When Rb [Im-3m] (-0.8% biaxial strain in the (001) plane) is calculated with SevenNet-0 (machine-learned potential) (remark: doubtful: the cell may not be fully relaxed), the mean atomic volume is 104.2 A^3/atom. Experiment gives unstrained Rb (Im-3m) a volume of 88.70 Å³/atom (90 K, diffraction).
When smithsonite (CO3Zn) (at 2.5 gigapascals) is calculated with DFT (PBEsol), the mean atomic volume is 9.2 A^3/atom. In experiments on CO3Zn (R-3c) at ambient pressure, the volume is 9.39 Å³/atom (diffraction).
We ran LAK on NaS2Y [R-3m, no. 166] and found that its mean atomic volume is 22.9 A^3/atom. Experimentally, NaS2Y (R-3m) has a volume of 22.49 Å³/atom (302 K, diffraction).
When δ-AuSn [P63/mmc, no. 194] is calculated with RPBE, the mean atomic volume is 24.5 A^3/atom. Measurements on it find a volume of 22.35 Å³/atom (diffraction).
When CuIrTiW [P4mm, no. 99] is calculated with PET-OMAD-S (machine-learned potential), the mean atomic volume is 14.3 A^3/atom.
When AuCu I is calculated with DFT (PBE), the mean atomic volume is 14.9 A^3/atom. Experimentally, it has a volume of 14.39 Å³/atom (diffraction).
We ran DFT-LDA on HfSiTi [F-43m, no. 216] (remark: doubtful) and found that its mean atomic volume is 19.1 A^3/atom.
When chalcopyrite AgAlSe2 is calculated with DFT (PBE), the mean atomic volume is 25.3 A^3/atom. Measurements on it find a volume of 23.83 Å³/atom (diffraction).
When Bi2ClO4Y [P4/mmm, no. 123] is calculated with PET-MAD-S 1.6 (machine-learned potential), the mean atomic volume is 16.7 A^3/atom. Measurements on it find a volume of 16.46 Å³/atom (diffraction).
When Ba2HN [R-3m, no. 166] (-1% equibiaxial strain in (0001)) is calculated with RPBE, the mean atomic volume is 25.2 A^3/atom. In the lab, unstrained Ba2HN (R-3m) shows a volume of 23.97 Å³/atom (293 K, diffraction).
When AgPt [I41/amd, no. 141] is calculated with PET-OMAD-S (machine-learned potential), the mean atomic volume is 15.7 A^3/atom.
When ordered Cd0.5Zn0.5O [P-4m2, no. 115] is calculated with DFT-LDA, the mean atomic volume is 13.2 A^3/atom.
We ran PBE+D3(BJ) on F2Hg [Fm-3m, no. 225] (-2.4% [111] uniaxial strain) and found that its mean atomic volume is 14.6 A^3/atom. Experiment gives unstrained F2Hg (Fm-3m) a volume of 14.17 Å³/atom (diffraction).
We ran PET-OMAD-S (machine-learned potential) on delta-Al3Ni2 [P-3m1, no. 164] and found that its mean atomic volume is 13.5 A^3/atom.
We ran DFT (PBE) on CNbSV [R3m, no. 160] and found that its mean atomic volume is 12.8 A^3/atom.
When TaVSi [P3m1] is calculated with DFT (r2SCAN), the mean atomic volume is 15.8 A^3/atom.
When AuLa [Cmcm, no. 63] is calculated with DFT (PBEsol), the mean atomic volume is 26.6 A^3/atom.
We ran DFT (r2SCAN) on AlB2-type VB2 [P6/mmm] and found that its mean atomic volume is 7.8 A^3/atom. In experiments on it, the volume is 7.93 Å³/atom (295 K, diffraction).
When L12 Al3Zr [Pm-3m, no. 221] is calculated with revTPSS, the mean atomic volume is 16.9 A^3/atom. When Al3Zr (I4/mmm) is measured, the volume is 17.34 Å³/atom (diffraction).
We ran DFT (PBE) on AlCu [P3m1, no. 156] and found that its mean atomic volume is 14.0 A^3/atom. As measured, AlCu (C2/m) has a volume of 14.03 Å³/atom (diffraction).
When ordered Ga0.5Al0.5N [R3m, no. 160] (-0.5% [1-100] uniaxial strain) is calculated with PET-OMAD-S+D3(BJ) (machine-learned potential), the mean atomic volume is 10.7 A^3/atom.
When AlB2-type B2Y [P6/mmm, no. 191] is calculated with DFT (PBE), the mean atomic volume is 12.1 A^3/atom. Measurements on B2Y (P6/mmm) find a volume of 12.12 Å³/atom (diffraction).
When PtS [P42/mmc] is calculated with GFN1-xTB (tight binding) (remark: doubtful: it relaxed to a cell whose proportions differ from the given one's by over 8%), the mean atomic volume is 18.6 A^3/atom. In the lab, it shows a volume of 18.36 Å³/atom (diffraction).
We ran DFT (r2SCAN) on L12 ScGa3 [Pm-3m] (-1.5% biaxial strain in the (111) plane) and found that its mean atomic volume is 16.6 A^3/atom. As measured, unstrained ScGa3 (Pm-3m) has a volume of 17.17 Å³/atom (diffraction).
When Cu3Au-type Cu3Pt is calculated with DFT (PBEsol), the mean atomic volume is 12.3 A^3/atom.
We ran PET-OMat-S (machine-learned potential) on BP [P63/mmc, no. 194] and found that its mean atomic volume is 10.4 A^3/atom. As measured, BP (F-43m) has a volume of 11.77 Å³/atom (diffraction).
We ran MACE-MPA-0 (machine-learned potential) on NNaZn [F-43m, no. 216] and found that its mean atomic volume is 12.9 A^3/atom.
We ran PET-OMAD-S (machine-learned potential) on monteponite (CdO) (at 4 gigapascals) and found that its mean atomic volume is 12.6 A^3/atom. In experiments on CdO (Fm-3m) at ambient pressure, the volume is 12.95 Å³/atom (diffraction).
We ran DFT (PBEsol) on C2NbTaV [R3m, no. 160] and found that its mean atomic volume is 11.7 A^3/atom.
When CsCl-type GaRu (at 6 gigapascals) is calculated with DFT-LDA, the mean atomic volume is 12.8 A^3/atom. In experiments on GaRu (Pm-3m) at ambient pressure, the volume is 13.64 Å³/atom (diffraction).
When cubic AlAs is calculated with GFN1-xTB (tight binding), the mean atomic volume is 21.7 A^3/atom. When it is measured, the volume is 22.67 Å³/atom (diffraction).
When zinc-blende CdS [F-43m, no. 216] is calculated with DFT (PBE), the mean atomic volume is 26.1 A^3/atom. In experiments on CdS (F-43m), the volume is 24.81 Å³/atom (diffraction).